* CuCoAl2 (space group P4/mmm): GGA-PBE transverse sound velocity v_t of the polycrystalline aggregate 3.436 km s⁻¹, Debye characteristic temperature from elastic data 491.7 K
* SnHgSTe (space group Pmm2): LDA transverse sound velocity v_t of the polycrystalline aggregate 1.338 km s⁻¹, Debye characteristic temperature from elastic data 150.3 K
* perovskite barium stannate: GGA-PBEsol transverse sound velocity v_t of the polycrystalline aggregate 3.658 km s⁻¹, Debye characteristic temperature from elastic data 500.5 K; vs experiment: transverse speed of sound 3814 m/s, or 3.814 km/s (cubic, ceramic, about 95% dense, ultrasonic pulse-echo), Debye temperature 522 K (cubic, ceramic, from elastic constants, about 95% dense, ultrasonic pulse-echo)
* ferroelectric orthorhombic zirconia: RPBE transverse sound velocity v_t of the polycrystalline aggregate 3.781 km s⁻¹, Debye characteristic temperature from elastic data 548.1 K; vs experiment: ZrO2 (phase not stated): transverse speed of sound 3660 m/s, or 3.66 km/s (ceramic, sample density 5.70 g/cm3)
* ZrCaC4 (space group P-1), P-1 atomic arrangement with 50% mixed pairs: PET-OMat-S (machine-learned potential) transverse sound velocity v_t of the polycrystalline aggregate 3.428 km s⁻¹, Debye characteristic temperature from elastic data 484.4 K
* zinc-blende silicon carbide: SevenNet-0 (machine-learned potential) transverse sound velocity v_t of the polycrystalline aggregate 6.128 km s⁻¹, Debye characteristic temperature from elastic data 926.0 K; vs experiment: Debye temperature 1200 K (3C); SiC (phase not stated): transverse speed of sound 7220 m/s (ceramic, sintered plate, average of nine points, ultrasonic pulse-echo)
* Cd2MgSTe2 (space group Imm2): GGA-PBE transverse sound velocity v_t of the polycrystalline aggregate 1.736 km s⁻¹, Debye characteristic temperature from elastic data 183.6 K
* SiGe (space group P63/mmc): GGA-PBEsol transverse sound velocity v_t of the polycrystalline aggregate 2.459 km s⁻¹, Debye characteristic temperature from elastic data 315.0 K
* GeScBiTe4 (space group Cmme): GGA-PBEsol transverse sound velocity v_t of the polycrystalline aggregate 1.971 km s⁻¹, Debye characteristic temperature from elastic data 208.9 K
* titanium trialuminide (space group Pmm2): GGA-PBE transverse sound velocity v_t of the polycrystalline aggregate 4.371 km s⁻¹, Debye characteristic temperature from elastic data 569.3 K; vs experiment: TiAl3 (I4/mmm): Debye temperature 681 K (single crystal, 295 K, from elastic constants, ultrasonic velocities)
* TaNb (space group Cmmm): GGA-PBEsol transverse sound velocity v_t of the polycrystalline aggregate 2.023 km s⁻¹, Debye characteristic temperature from elastic data 261.1 K; vs experiment: TaNb (alloy, Im-3m): Debye temperature 260 K (calorimetric, low-temperature specific heat)
* copper: GGA-PBE transverse sound velocity v_t of the polycrystalline aggregate 2.401 km s⁻¹, Debye characteristic temperature from elastic data 350.7 K; vs experiment: transverse speed of sound 2.31 km/s (298 K, isotropic medium value), Debye temperature 345 K (calorimetric)
* NiCu3 (space group Pm-3m): GGA-PBEsol (remark: doubtful) transverse sound velocity v_t of the polycrystalline aggregate 2.529 km s⁻¹, Debye characteristic temperature from elastic data 380.1 K
* titanium arsenide (space group Fm-3m): LDA transverse sound velocity v_t of the polycrystalline aggregate 3.437 km s⁻¹, Debye characteristic temperature from elastic data 448.6 K
* germanium: GFN1-xTB (tight binding) transverse sound velocity v_t of the polycrystalline aggregate 2.618 km s⁻¹, Debye characteristic temperature from elastic data 299.8 K; vs experiment: transverse speed of sound 3.18 km/s (298 K, quasi-isotropic), Debye temperature 366 K
* bcc antimony: LDA transverse sound velocity v_t of the polycrystalline aggregate 1.730 km s⁻¹, Debye characteristic temperature from elastic data 195.5 K; vs experiment: Sb (R-3m): Debye temperature 200 K (0 to 300 K, approximate value); Sb (α-As type, R-3m): transverse speed of sound 1800 m/s, or 1.8 km/s